Calculated properties

When LiZnSbO4 (space group Imma) is calculated with r2SCAN meta-GGA, the atomic volume is 11.0 Å3/atom.
We ran r2SCAN+rVV10 on MgSi(OH)6 (space group P1) and found that its atomic volume is 6.8 Å3/atom.
When gamma''-NbNi3 (space group I4/mmm) is calculated with r2SCAN meta-GGA, the atomic volume is 12.1 Å3/atom. Measurements on NbNi3 (I4/mmm) find a volume of 12.14 Å³/atom (diffraction).
We ran r2SCAN meta-GGA on CuIr3SiS7 (space group P63) and found that its atomic volume is 16.6 Å3/atom.